DFT results

Compound & Space group & System & lab value & Method & Remark & Result \\
\hline
Ga$_{3}$In$_{3}$Se$_{4}$Te$_{2}$ & Cm, no. 8 & - & - & PET-MAD-S 1.6+D3(BJ) (machine-learned potential) & - & formation enthalpy -0.59 eV atom⁻¹ \\
β-plumbous oxide & - & nanosheet, 1 layer & - & r2SCAN+D3(BJ) & - & cleavage energy E$_{cl}$ 0.34 J m⁻² \\
Pb$_{4}$SSe$_{3}$ & P4/mmm, no. 123 & (110) surface, 6.0 Å film & - & DFT (PBE) & - & ionisation energy 4.35 eV \\
anticotunnite dicesium selenide & - & (001) surface, 21.4 Å film & - & r2SCAN meta-GGA & - & ionisation energy 2.89 eV \\
AlScN$_{2}$ & P3m1, no. 156 & - & - & DFT (PBE) & doubtful: it includes the strain energy of another functional's geometry & formation enthalpy -1.62 eV atom⁻¹ \\
wurtzite gallium mononitride & P6$_{3}$mc, no. 186 & - & a = 3.189, c = 5.185 Å (wurtzite, 298 K), density = 6.1 g/cm³ (wurtzite, 300 K) & DFT (PBE) & - & lattice parameter a 3.218 Å; c lattice constant 5.242 Å; mass density 5.917 g cm⁻³; average nearest-neighbor distance ⟨d$_{NN}$⟩ 1.967 Å; minimum atomic pair distance r$_{min}$ 1.967 Å \\
CsCl-type CdSr & - & neutral strontium vacancy, 32-atom cell, Sr-rich & - & PET-OMAD-S (machine-learned potential) & - & energy of formation 2.00 eV \\
BiAuTe$_{4}$ & P2/m, no. 10 & (100) surface, 5.9 Å film & - & DFT (PBE) & - & electron work function 4.90 eV \\
IrMo$_{2}$RuSi$_{8}$ & Cmmm, no. 65 & - & - & PET-OMAD-S (machine-learned potential) & - & V/N 15.0 Å3/atom \\
CdAg$_{2}$Mg & Fm-3m, no. 225 & - & - & r2SCAN meta-GGA & - & electronic density of states near the Fermi level (within about 0.4 eV) 0.269 states/eV per atom \\
ZnSc$_{2}$O$_{4}$ & Fd-3m, no. 227 & - & - & DFT (PBEsol) & - & Poisson's ratio from the Hill-averaged bulk and shear moduli 0.297; polycrystalline longitudinal elastic wave velocity v$_{l}$ 7.726 km s⁻¹; isotropic aggregate V$_{S}$ 4.152 km s⁻¹; θ$_{D}$^el 606.2 K \\
PbCsBrCl$_{2}$ perovskite & P4/mmm, no. 123 & - & PbCsBrCl2 (alloy, Pnma): band gap = 2.88 eV & HSE06@PBE & - & computed E$_{gap}$ 2.28 eV \\
trigonal elemental selenium & - & - & band gap = 1.8 eV (hexagonal selenium, quoted experimental value) & r2SCAN+rVV10 & - & computed widest gap in the density of states around E$_{F}$ 0.645 eV; computed energy of the lowest unoccupied state relative to the highest occupied state 0.645 eV \\
ZnCu$_{2}$Ni & P4/mmm, no. 123 & neutral copper vacancy, under -1.6% of biaxial strain in the (001) plane, 32-atom cell & - & DFT (PBEsol) & - & average outward displacement of the defect's nearest neighbors -0.032 Å; largest displacement of a host atom 0.069 Å \\
TiNbMo2 & Imm2 & (010) surface, 4.4 Å film & - & DFT (PBE) & doubtful: it includes the strain energy of another functional's geometry & E$_{surf}$ 2.37 J m⁻² \\
γ-gallium monoselenide & - & nanosheet, 2 layers & GaSe (phase not stated): ionisation energy = 5.4 eV & HSE06@PBE & - & ionisation energy 5.85 eV \\
NbTiO$_{4}$ & P2$_{1}$/c, no. 14 & (001) surface, 10.2 Å film & - & DFT (PBE) & - & average nearest-neighbor distance ⟨d$_{NN}$⟩ 1.913 Å; slab thickness d between the centres of the outermost atoms 9.102 Å; minimum atomic pair distance r$_{min}$ 1.830 Å \\
KF & Fm-3m & neutral F vacancy, 32-atom cell & - & PBE+D3 & - & net magnetic moment of the simulation cell (spin only) 1 μ_B; maximum atom-resolved spin moment 0.129 μ_B \\
CsCl-type cobalt monosilicide & - & (110) surface, 7.8 Å film & CoSi (P213): work function = 4.87 eV (polycrystal) & vdW-DF & - & electron work function 4.75 eV \\
WTaS$_{2}$Se$_{2}$ & Cm, no. 8 & nanosheet, 1 layer & - & PBE+D3(BJ) & - & electronic density of states near the Fermi level (within about 0.2 eV) 0.582 states/eV per atom \\
GaAl$_{5}$N$_{6}$ & P31m, no. 157 & cadmium substituting for aluminum (site 2 of 2), 20% Cd & - & HSE06 hybrid DFT & - & computed widest gap in the density of states around E$_{F}$ 3.016 eV; computed energy of the lowest unoccupied state relative to the highest occupied state 0.000 eV; maximum atom-resolved spin moment 0.276 μ_B \\
zirconium(IV) silicate (ZrSiO$_{4}$) & Pmc2$_{1}$, no. 26 & - & ZrSiO4 (zircon, I41/amd): formation enthalpy = -2033.4 kJ/mol (298 K) & DFT (PBE) & - & formation enthalpy -3.03 eV atom⁻¹ \\
KRbBrI & R3m, no. 160 & - & - & PBE0 & - & computed widest gap in the density of states around E$_{F}$ 5.782 eV; computed energy of the lowest unoccupied state relative to the highest occupied state 5.782 eV \\
Zr4NiPd3Sn4 & P-43m & - & - & PET-OMat-S (machine-learned potential) & - & V/N 21.2 Å3/atom \\
SnZnCo$_{2}$ & P4/mmm, no. 123 & (110) surface, 4.3 Å film & - & DFT (PBE) & - & electron work function 4.40 eV \\
SnZrS$_{2}$Se$_{2}$ & Pm, no. 6 & - & - & PBE+D3(BJ) & - & average interlayer spacing 5.910 Å \\
W$_{2}$Se$_{3}$S & Cm, no. 8 & nanosheet, 2 layers & - & PBE+D3(BJ) & - & cleavage energy E$_{cl}$ 0.58 J m⁻² \\
ZrSi2-type hafnium digermanide & - & (001) surface, 3.7 Å film & - & DFT (PBE) & - & electronic density of states near the Fermi level (within about 0.2 eV) 0.743 states/eV per atom \\
face-centered cubic elemental ruthenium & - & (111) surface, 11.0 Å film & - & DFT (PBE) & - & average nearest-neighbor distance ⟨d$_{NN}$⟩ 2.627 Å; slab thickness d between the centres of the outermost atoms 8.639 Å; minimum atomic pair distance r$_{min}$ 2.611 Å \\
FeMnAs & P-62m, no. 189 & - & - & DFT-LDA & - & net magnetic moment μ 1.43 μB/atom \\
magnesium monoxide (MgO) & R-3m, no. 166 & neutral interstitial lithium, under -2.4% of biaxial strain in the (111) plane, 32-atom cell, Mg-rich & - & r2SCAN meta-GGA & doubtful: it includes the strain energy of another functional's geometry & energy of formation 6.20 eV \\
Zn$_{3}$SSe$_{2}$ & P3m1, no. 156 & (11-20) surface, 8.0 Å film & - & DFT-LDA & - & EA 4.02 eV \\